Task: estimate the PBE0 result for Si replacing Ga (next to 1 In and 3 Se) in trigonal ordered In0.5Ga0.5Se0.75Te0.25 in P3m1 (1-in-8 replacement) (remark: doubtful).
Answer: cell spin magnetic moment 0.500 Bohr magnetons and largest on-site spin moment 0.031 Bohr magnetons

Q: What does DFT-PBEsol give for tetragonal V2CN (110) in P4/mmm (8.3 Å thick layer) (remark: doubtful: it includes the strain energy of another functional's geometry)?
A: The surface energy γ is 1.47 J m-2.

Q: What does DFT-PBEsol give for rhombohedral Ca2P (11-20) in R-3m (6.2 Å thick layer)?
A: The D(E) averaged from about 0.2 eV below to about 0.2 eV above EF is 0.581 states/eV per atom.

Task: estimate the SevenNet-0 (machine-learned potential) result for CuZr2 in I4/mmm.
Answer: V/N 19.5 Å³/atom
When CuZr2 (I4/mmm) is measured, the volume is 19.33 Å³/atom (diffraction).

Task: estimate the DFT-PBEsol result for tetragonal PbZrO3 in P4mm.
Answer: V/N 14.4 Å³/atom
When PbZrO3 (Pbam) is measured, the volume is 14.25 Å³/atom (300 K, diffraction).

Q: What does DFT-r2SCAN give for trigonal ordered Sn0.25Si0.25Ge0.5 (11-20) in P3m1 (H-terminated 4.1 Å slab)?
A: The ionization potential is 5.61 eV.

Task: estimate the DFT-PBEsol result for orthorhombic HfMoSi (010) in Pnma (5.2 Å thick layer).
Answer: D(E) averaged from about 0.2 eV below to about 0.2 eV above EF 0.942 states/eV per atom

Task: estimate the DFT-PBE result for the (100) surface of TiTa2W3 in P2/m (8.4 Å film).
Answer: D(E) averaged from about 0.2 eV below to about 0.2 eV above EF 1.134 states/eV per atom